First-principles data

crystal; space group; case; theory; volume [Å³ per atom]; measured
MnFeNi6; P4/mmm; -0.8% biaxial strain in the (001) plane; DFT-PBE; 11.2; -
TiSi3C4; No. 115; +2.4% uniaxial strain along [001]; GFN1-xTB (tight binding); 11.4; -
Zr4TiO10; R-3m; -; DFT-PBEsol; 10.5; -
La; Im-3m; at 4 GPa; SCAN; 33.7; La (Fm-3m) at ambient pressure: volume = 37.30 Å³/atom (diffraction)